Calculated properties

Calculations on a sheet of MoSeTe (+2.4% biaxial strain in its plane) with r2SCAN (remark: doubtful) yield an ionization energy of 5.65 eV.
With HSE06@PBE, we obtain for BBiO4 (#82) a calculated smallest direct gap of 2.679 eV.
Calculations on Rb2PtC2 (#164) (on the lattice of K2PtC2) with r2SCAN yield a calculated smallest direct gap of 1.417 eV.
With LDA, we obtain for Sc3In2GaN6 (#12) (remark: doubtful) a calculated band gap of 0.50 eV.
With PBE+D3(BJ), we obtain for β-quartz SiO2 (remark: doubtful) a hole mass (harmonic mean over directions) of 2.814 m_e.
With r²SCAN+D3(BJ)-ATM, we obtain for α-V2O5 (#59) a volume of 12.5 Å³ per atom. Experiment gives it a volume of 12.91 Å³/atom (diffraction).
With BLYP, we obtain for Mg5Hg3S4Se4 (#160) (remark: doubtful: the gap is so narrow that the bands may be crossed or inverted) a calculated smallest direct gap of 0.057 eV.
With MACE-MPA-0 (machine-learned potential), we obtain for Ba2TiTaO6 (#123) an elastic constant C44 of 88.73 GPa, a Poisson's ratio (Hill average) of 0.251, a longitudinal speed of sound in a polycrystal of 6.018 km/s, a transverse speed of sound in a polycrystal of 3.468 km/s and an elastic Debye temperature of 477.8 K.